DFT results

Task: estimate the optB88-vdW result for YFeIrSi<sub>2</sub> (space group #119) (+1% biaxial strain in the (001) plane).
Answer: electronic density of states near the Fermi level (within about 0.2 eV) 0.422 states/eV per atom

Task: estimate the HSE06 hybrid DFT result for Al<sub>4</sub>SnSb<sub>2</sub>Se (space group #121).
Answer: calculated minimum direct band gap 1.563 eV and direction-averaged hole mass m<sub>h</sub> (harmonic mean) 0.295 m0

Q: What does r2SCAN meta-GGA give for In2Ga5P6Sb (space group R3m) (remark: doubtful: the gap is so narrow that the bands may be inverted)?
A: The CBM effective mass is 0.11 m0.

Task: estimate the v2-sregTM result for Ir5Ni (space group Amm2).
Answer: electronic density of states near the Fermi level (within about 0.2 eV) 1.365 states/eV per atom

Task: estimate the PET-OMAD-S (machine-learned potential) result for Y<sub>3</sub>PSb<sub>2</sub> (space group #164).
Answer: c<sub>44</sub> 59.84 GPa, Poisson's ratio from the Hill-averaged bulk and shear moduli 0.257, longitudinal wave speed c<sub>L</sub> in a polycrystal 4.661 km/s, polycrystalline transverse sound velocity 2.665 km/s and θ<sub>D</sub> from the mean sound velocity 296.8 K

Task: estimate the r2SCAN-L result for Cr6GaGe (space group Pm-3) (+1.2% biaxial strain in the (001) plane).
Answer: electronic density of states near the Fermi level (within about 0.2 eV) 0.795 states/eV per atom

Q: What does HSE06 hybrid DFT give for Pd<sub>6</sub>AlSb (space group #65) (remark: doubtful: it includes the strain energy of another functional's geometry)?
A: The enthalpy of formation is -0.69 eV/atom.

When unstrained Fe0.5Ni0.5 (alloy, Fm-3m) is measured, the saturation moment per atom is 1.69 μB (experimental value quoted from Swartzendruber et al.).
Q: What does r2SCAN-L give for L10 FeNi (space group #123) (+1.2% uniaxial strain along [001])?
A: The magnetic moment per atom is 1.65 μB per atom.

Q: What does DFT (PBEsol) give for SnGe5Pb2 (space group Pmm2) (-1.5% uniaxial strain along [001])?
A: The electronic density of states near the Fermi level (within about 0.2 eV) is 0.140 states/eV per atom, the energy relative to the unstrained structure is 1.022 meV per atom and the uniaxial stress (tension positive) is -0.650 GPa.

Task: estimate the DFT-LDA result for Tl<sub>4</sub>MnSnF<sub>12</sub> (space group #166) (at 2 GPa).
Answer: maximum local spin moment 2.812 μB

Q: What does DFT-LDA give for Ca<sub>3</sub>SiO (space group #74) (+1% uniaxial strain along [100])?
A: The energy relative to the unstrained structure is 0.821 meV per atom and the uniaxial stress (tension positive) is 1.353 GPa.

In the lab, TaSi2 (P6422) shows a volume of 14.47 Å³/atom (diffraction).
Task: estimate the r2SCAN meta-GGA result for TaSi<sub>2</sub> (space group #12).
Answer: mean atomic volume 16.3 A^3/atom

Q: What does HSE06 hybrid DFT give for Zr<sub>2</sub>NbGe<sub>2</sub> (space group #127) (remark: doubtful: it includes the strain energy of another functional's geometry)?
A: The enthalpy of formation is -0.88 eV/atom.

Task: estimate the DFT (PBEsol) result for TaVS<sub>5</sub> (space group #2).
Answer: mass density 5.089 g/cm³, nearest-neighbor distance averaged over all atoms 2.251 angstrom, a-axis lattice constant 5.548 angstrom, cell length b 6.806 angstrom, unit-cell parameter c 7.503 angstrom and mean first-shell distance ⟨R⟩ for the S site 2.313 angstrom

Task: estimate the HSE06 hybrid DFT result for GdBi2O4Cl (space group P4/mmm) (-1% biaxial strain in the (001) plane).
Answer: maximum local spin moment 6.898 μB, energy relative to the unstrained structure 2.691 meV per atom and half-trace of the in-plane stress tensor (compression negative) -2.542 GPa

Q: What does SG4 give for ZrIrSi (space group #189)?
A: The mean atomic volume is 15.7 A^3/atom.